Hf2YKO6 (No. 123) by SevenNet-0 (machine-learned potential) → elastic constant C44 61.53 GPa, Poisson's ratio (Hill average) 0.292, longitudinal speed of sound in a polycrystal 6.317 km/s, transverse speed of sound in a polycrystal 3.424 km/s, elastic Debye temperature 474.9 K
MgHfO3 (Cmce) by MACE-MPA-0 (machine-learned potential) → volume 12.4 Å³ per atom
GeZrN2 (P4/mmm) by PET-OMat-S (machine-learned potential) → volume 12.2 Å³ per atom
A-type Lu2O3 by GW (G0W0 from PBE) (remark: doubtful) → calculated band gap 4.25 eV; vs expt.: Lu2O3 (Ia-3): band gap = 5.5 eV (optical edge)
IrRuO4 (No. 65) by LDA → density of states within about 0.2 eV of the Fermi level 0.475 states/eV per atom
Zn4SSe2Te (No. 82) by PET-OMAD-S (machine-learned potential) → bulk modulus 61 GPa
SbSBr (No. 62) by PET-OMAD-S+D3(BJ) (machine-learned potential) → volume 24.0 Å³ per atom; vs expt.: volume = 26.18 Å³/atom (diffraction)
ZrHfMg2Si2 (No. 164) by SevenNet-l3i5 (machine-learned potential) → bulk modulus 80 GPa
θ-Ga2Cu, -0.75% biaxial strain in the (001) plane by PBEsol (remark: without LO-TO splitting) → highest zone-center phonon 244 cm⁻¹
Hg6S5Se (No. 164) by PBEsol → volume 20.8 Å³ per atom
Na3AsS3 (No. 161) by LDA → lowest optical phonon at the zone centre (negative if imaginary) 80.75 cm⁻¹
ScCuO2 (No. 160) by PBEsol (remark: without LO-TO splitting) → highest zone-center phonon 573 cm⁻¹
MoTi2ZrSi8 (No. 21) by PBE → density of states within about 0.4 eV of the Fermi level 0.349 states/eV per atom
Zr2TiHfO8 (No. 121), +1% biaxial strain in the (100) plane by PBEsol → calculated smallest direct gap 3.538 eV
Ni2AuCoSi4 (No. 6), -3% biaxial strain in the (001) plane by PBE → density of states within about 0.2 eV of the Fermi level 0.333 states/eV per atom
Ta5NbC2N4 (Cm), +3% uniaxial strain along [001] by PET-OMat-S (machine-learned potential) → energy relative to the unstrained cell 12.45 meV/atom, uniaxial stress, positive in tension 11.41 GPa
Al4P2AsSb (No. 8) by PBE → mean distance from the Al site to its 4 nearest neighbours 2.489 Å
PbSiO4 (No. 109) by PBE → electron effective mass 0.14 electron masses
Ni2Pt2CoSi4 (No. 156), -1% uniaxial strain along [0001] by r2SCAN → density of states within about 0.2 eV of the Fermi level 0.455 states/eV per atom
CdI2, sheet by r2SCAN (remark: doubtful) → hole mass (harmonic mean over directions) 0.650 m_e
SnZr2HfS8 (No. 82) by HSE06@PBE → calculated smallest direct gap 2.246 eV
wurtzite GaAs by GFN1-xTB (tight binding) → shear modulus (Hill average) 28.91 GPa, Young's modulus (Hill average) 73.67 GPa, elastic constant C11 96.61 GPa, elastic constant C12 36.65 GPa, elastic constant C13 26.47 GPa, elastic constant C33 117.3 GPa; vs expt.: GaAs (F-43m): Young's modulus = 117 GPa; GaAs (zincblende, F-43m): shear modulus = 48.8 GPa (isotropic polycrystal average)
sellaite (MgF2) by r2SCAN → calculated band gap 7.79 eV; vs expt.: band gap = 12.0 eV
alpha-FeSO4 (No. 63), spins alternating (110) planes by PBE → density 3.480 g/cm³, mean distance to the nearest neighbour 1.581 Å; vs expt.: FeSO4 (α, CrVO4 type, Cmcm): density = 3.65 g/cm³ (powder, X-ray density)